## In3SbP2As2 [Amm2], on the lattice of In3GaP2As2
DFT (PBEsol) results
lowest optical phonon frequency at Γ (imaginary shown as negative): -52.80 cm-1

## Co3Si [P63/mmc, hexagonal], uniaxial [0001] strain of -1.2%
DFT (PBEsol) results
lowest optical phonon frequency at Γ (imaginary shown as negative): 46.32 cm-1

## InWN3 [P21/m, monoclinic]
r2SCAN meta-GGA results
ΔE_f: -0.2 eV atom⁻¹

## InGaNAs [R3m, rhombohedral], biaxially strained by -3% in the (0001) plane
DFT (PBEsol) results
average volume per atom: 18 Å³ per atom

## Tl2SeBr6 [I4/m]
HSE06 hybrid DFT results
average volume per atom: 33 Å³ per atom

## WGeSi [Cmmm, orthorhombic]
HSE06 hybrid DFT results
lowest optical phonon frequency at Γ (imaginary shown as negative): 139.6 cm-1

## LaCoZnGa2 [I-4m2, tetragonal]
HSE06 hybrid DFT results
transverse elastic wave velocity in the polycrystal: 2.870 km/s
θ_D from the mean sound velocity: 351.2 K

## AgBSSe [I212121, orthorhombic]
SG4 results
remark: doubtful: it includes the strain energy of another functional's geometry
ΔE_f: -0.1 eV atom⁻¹

## V3Mo2 [I4/mmm, tetragonal], with the lattice vectors of Ti3Mo2
vdW-DF3-opt1 results
computed VBM–CBM gap: 0.0 eV

## SiC3N4 [Pm, monoclinic]
r2SCAN+D3(BJ) results
computed VBM–CBM gap: 1.8 eV

## ordered In0.75Al0.25P [R3m, rhombohedral], +1.5% [11-20]/[0001] shear strain
DFT (PBEsol) results
remark: doubtful
static k value: 13

## BaSrPt2O6 [Amm2, orthorhombic]
MACE-MPA-0 (machine-learned potential) results
lowest optical phonon frequency at Γ (imaginary shown as negative): 71.63 cm-1

## La3CuGeSe7 [P63]
HSE06 hybrid DFT results
volumetric mass density: 5.930 g/cm³
average nearest-neighbour interatomic distance: 2.526 angstrom
cell length a: 10.77 angstrom
length of lattice vector c: 6.161 angstrom
mean interatomic distance between germanium and its 4 nearest neighbouring atoms: 2.358 angstrom
measured: a = 10.725, c = 6.133 Å (diffraction)

## CsCl-type cobalt monosilicide [Pm-3m, cubic], uniaxial [001] strain of -0.5%
MS0 results
average volume per atom: 11 Å³ per atom

## YNiIn2 [Cmcm, orthorhombic]
DFT (PBEsol) results
ΔE_f: -0.5 eV atom⁻¹

## Y2ScAg [P4mm, tetragonal]
HSE06 hybrid DFT results
lowest optical phonon frequency at Γ (imaginary shown as negative): 84.36 cm-1